{"compound": "orthorhombic Mn3Ga4", "space_group": "Immm, no. 71", "method": "MACE-MPA-0 (machine-learned potential)", "lowest optical phonon frequency at Γ (imaginary shown as negative) [cm⁻¹]": 41.67}
{"compound": "trigonal SiSe2 (silicon(IV) selenide)", "space_group": "P-3m1, no. 164", "system": "biaxially strained by +1.5% in the (0001) plane", "expt.": "unstrained SiSe2 (Ibam): volume = 28.28 Å³/atom (diffraction)", "method": "r2SCAN+D3(BJ)", "atomic volume [A^3/atom]": 22}
{"compound": "orthorhombic CuAgGa2Se4", "space_group": "Fmm2, no. 42", "method": "PET-OMAD-S (machine-learned potential)", "atomic volume [A^3/atom]": 23}
{"compound": "monoclinic HfSi4C4Sn", "space_group": "Cm, no. 8", "method": "PET-MAD-S 1.6 (machine-learned potential)", "atomic volume [A^3/atom]": 14}
{"compound": "α-quartz germanium oxide", "system": "uniaxially strained by +0.75% along [1-100]", "expt.": "unstrained GeO2 (hexagonal, quartz type, P3121): band gap = 6.6 eV", "method": "ωB97X", "theoretical lowest direct band-gap energy E_dir [eV]": 10.62}
{"compound": "hexagonal TiPdNiAl", "space_group": "P-6m2, no. 187", "system": "biaxially strained by +2% in the (10-10) plane", "method": "EAM (force field)", "atomic volume [A^3/atom]": 16}
{"compound": "orthorhombic GeSe2 (germanium(IV) selenide)", "space_group": "Fdd2, no. 43", "system": "biaxially strained by -2.4% in the (100) plane", "method": "PET-OMat-S+D3(BJ) (machine-learned potential)", "atomic volume [A^3/atom]": 28}
{"compound": "cubic TaCu2", "space_group": "Fd-3m, no. 227", "system": "biaxially strained by -0.8% in the (110) plane", "method": "OFR2", "DOS within ~0.2 eV of EF [states/eV per atom]": 1.778}